DFT results

According to r2SCAN, Cd3SbBr3 (Pm-3m) (-3.6% biaxial strain in the (111) plane) has a mean atomic volume of 27.5 Å3/atom.
At the PBEsol level, Co1 Ge1 Pt3 Si3 (Pm, No. 6) (-0.8% biaxial strain in the (010) plane) shows a mean atomic volume of 14.2 Å3/atom.
According to PBEsol, Fe8 Nb3 Ta1 (R3m, No. 160) (no spin) has a mean atomic volume of 12.3 Å3/atom.
According to PBEsol, Bi2 O6 Pb1 (P-31m, No. 162) has a mean atomic volume of 15.9 Å3/atom.
At the LDA level, Cu2 In1 Sc2 (P4/mbm, No. 127) shows a mean atomic volume of 16.7 Å3/atom.
According to HSE06, As1 O8 Sb1 Sr1 Zr1 (Cm, No. 8) has a mean atomic volume of 15.9 Å3/atom.
At the HSE06 level, Cl6 Na2 Pu1 (C2/m, No. 12) shows a mean atomic volume of 32.1 Å3/atom.
According to r2SCAN, MgNi2Te3 (P6322) (+1.6% biaxial strain in the (0001) plane) has a mean atomic volume of 21.2 Å3/atom.
At the r2SCAN+rVV10 level, N2 Ta1 Ti2 V1 (P4mm, No. 99) shows a mean atomic volume of 11.9 Å3/atom.
At the PET-OMAD-S (machine-learned potential) level, Co3 Mo1 W2 (Pmm2, No. 25) (at 1.5 GPa) shows a mean atomic volume of 12.8 Å3/atom.
At the MACE-MPA-0 (machine-learned potential) level, Li3PO4 (lithium phosphate) (P-43m, No. 215) shows a mean atomic volume of 10.1 Å3/atom. When Li3PO4 (Pnma) is measured, the volume is 9.85 Å³/atom (diffraction).
According to PBEsol, full-Heusler MnCo2Ge (+0.8% biaxial strain in the (001) plane) has a mean atomic volume of 11.4 Å3/atom.
At the r2SCAN level, Mn3 Sn1 (Fm-3m, No. 225) (remark: not the ground state) shows a mean atomic volume of 16.3 Å3/atom. In the lab, Mn3 Sn1 (P63/mmc) shows a volume of 15.77 Å³/atom (diffraction).
At the PBEsol level, Ca1 Hf1 N2 O8 (P-3, No. 147) shows a mean atomic volume of 10.8 Å3/atom.
At the vdW-DF3-opt2 level, C2 N2 S2 Zn1 (C2/m, No. 12) (at 0.5 GPa) shows a mean atomic volume of 16.0 Å3/atom.
At the PET-MAD-S 1.6 (machine-learned potential) level, C1 S1 Sc2 (R-3m, No. 166) shows a mean atomic volume of 15.3 Å3/atom.
At the PBEsol level, S2 Sb9 Se4 (P-1, No. 2) shows a mean atomic volume of 26.8 Å3/atom.
According to HSE06, C1 Ru1 Ta2 (P63/mmc, No. 194) (at 15 GPa) has a mean atomic volume of 13.0 Å3/atom.
According to HSE06, Zr2MnZn (P4/mmm) (at 7.5 GPa) has a mean atomic volume of 16.4 Å3/atom.
At the LDA level, Pd7Cd (Fm-3m) shows a mean atomic volume of 14.6 Å3/atom.
At the PET-OMAD-S (machine-learned potential) level, In5 N2 Sb3 (Imm2, No. 44) (-1.6% uniaxial strain along [010]) shows a mean atomic volume of 23.0 Å3/atom.
At the SG4 level, Hg3 Mg1 Se1 Te3 (R3m, No. 160) shows a mean atomic volume of 32.4 Å3/atom.
According to SevenNet-0 (machine-learned potential), Ag1 Ta3 (Pm-3n, No. 223) has a mean atomic volume of 18.3 Å3/atom.
According to HSE06, VN (vanadium nitride) (I41md, No. 109) has a mean atomic volume of 8.3 Å3/atom. Experiment gives VN (Fm-3m) a volume of 8.77 Å³/atom (diffraction).